DFT results

According to PBEsol, NaHg2AlS4 (space group I-42m) has an energy of formation of -0.7 eV/atom.
According to PET-MAD-S 1.6 (machine-learned potential), SrPtCuGa2 (space group P4/nmm) (+1.5% biaxial strain in the (001) plane) has an energy relative to the unstrained cell of 2.288 meV/atom and a mean in-plane stress, positive in tension of 1.275 GPa.
At the SevenNet-0 (machine-learned potential) level, Mg₃Sn₃Se₄Te₂ (space group C2/m) (remark: without LO-TO splitting) shows a top optical phonon of 196 cm-1.
At the MACE-MPA-0 (machine-learned potential) level, MnAl₆Ge₂ (space group P6̄2m) shows an energy of formation of -0.1 eV/atom.
At the GFN1-xTB (tight binding) level, MoCoNi₂Si₅ (space group Imm2) (+2% biaxial strain in the (100) plane) shows an energy relative to the unstrained cell of 5.139 meV/atom and a mean in-plane stress, positive in tension of 2.449 GPa.
According to PBEsol+D3(BJ), Rb₅AgAs₂ (space group R3̄m) has a mean electron mass of 0.19 m_e.
According to r2SCAN, LiBaCoH₆ (space group F4̄3m) has a mean electron mass of 0.96 m_e.
At the PBEsol level, Sc₂IrCoGa₄ (space group Amm2) (-1% biaxial strain in the (001) plane) shows a volume of 16 Å³/atom.
According to PBEsol, W3VCrN5 (space group R3m) (remark: not the ground state) has a lattice constant a of 2.841 Å, a lattice constant c of 40.43 Å, a density of 12.78 g/cm³, a mean distance to the nearest neighbour of 2.094 Å, a shortest distance from V to its first shell of neighbours of 2.049 Å and a longest distance from V to its first shell of neighbours of 2.068 Å.
According to rev-vdW-DF2, Mg₂CdSn₃O₆ (space group Cm) has a mean electron mass of 0.30 m_e.
At the OFR2 level, L10 CoPt (-2.25% biaxial strain in the (001) plane, other dimensions held) (remark: doubtful) shows an energy relative to the unstrained cell of 27.25 meV/atom.
According to PBEsol, D019 WIr3 (space group P63/mmc) (+1.6% biaxial strain in the (11-20) plane, other dimensions held) has a calculated band gap of 0.0 eV.
At the HSE06 level, Cu3PSe4 (space group Pmn21) (-2% biaxial strain in the (001) plane) shows a calculated smallest direct gap of 1.250 eV. In experiments on unstrained Cu3PSe4 (Pmn21), the band gap is 1.35 eV (optical band gap).
At the PBEsol level, Hf3Ta2Co2 (space group C2/m) (at 8 GPa) shows a volume of 16 Å³/atom.
According to r2SCAN, NpF3 (space group P63/m) has a largest spin moment on one atom of 3.518 μB.
At the HISS level, Lu4ZrAg5 (space group P4/mmm) shows a density of states within about 0.2 eV of the Fermi level of 0.582 states/eV per atom.
At the HSE06+D3(BJ) level, Zr₂SnTiTe₈ (space group C2/m) (+3% biaxial strain in the (001) plane) shows a density of states within about 0.4 eV of the Fermi level of 0.300 states/eV per atom.
At the r2SCAN level, Hg₃CdS₂Se₂ (space group Cmm2) shows an energy of formation of -0.3 eV/atom.
According to rVV10, CI₃F (space group Pnma) (on the lattice of CBr3F) (remark: doubtful) has a hole mass (harmonic mean over directions) of 0.673 m_e.
According to r2SCAN, Pd6NiBi (space group P4/mmm) (-2% uniaxial strain along [001]) has a net moment of 0.2 μB/atom.
According to GFN1-xTB (tight binding), MoSi7C8 (space group P3m1) has a density of states within about 0.4 eV of the Fermi level of 0.192 states/eV per atom.
According to PBEsol, NaLaHf₂O₆ (space group R3) has a bulk modulus of 151 GPa.
At the PBEsol+DMFT level, FePt₆Ni (space group P4/mmm) (-2% biaxial strain in the (001) plane) shows a calculated band gap of 0.0 eV.
According to r2SCAN, Zn₄Ag₄Bi₃Sb (space group I4mm) (remark: doubtful: it relaxed to a cell whose proportions differ from the given one's by over 8%) has a density of states within about 0.4 eV of the Fermi level of 0.321 states/eV per atom.
According to HSE06, BeCu₂ZrS₄ (space group Ama2) has a volume of 18 Å³/atom.
According to r2SCAN, CuCrO2 (space group P63/mmc) (+1.5% biaxial strain in the (0001) plane, other dimensions held) has a net moment of 0.8 μB/atom.
According to r2SCAN, Mn₂O₃ (dimanganese trioxide) (space group R3̄) (-1% biaxial strain in the (0001) plane) has a net moment of 1.6 μB/atom.
According to SCAN+rVV10, HfSn₂PtS₈ (space group P2/m) (remark: doubtful) has a mean electron mass of 0.86 m_e.
At the SOGGA11 level, Hg₆ZnCd₅Se₄Te₈ (space group Fmm2) (+3.6% shear strain between [100] and [010]) shows an energy relative to the unstrained cell of 1.297 meV/atom and a shear stress of 0.324 GPa.
At the PBEsol level, SrMg₂InGe (space group I4mm) (remark: doubtful: the average over energy may be far from the value at the Fermi level itself, and can even change the other way) shows a density of states within about 0.4 eV of the Fermi level of 0.337 states/eV per atom.
According to LDA, CuCoBr2I2 (space group P1) has a net moment of 0.0 μB/atom.
At the MS1 level, ZrO₂ (zirconium oxide) (space group P4₂/nmc) shows a volume of 11 Å³/atom. In experiments on ZrO2 (P42/nmc), the volume is 11.16 Å³/atom (diffraction).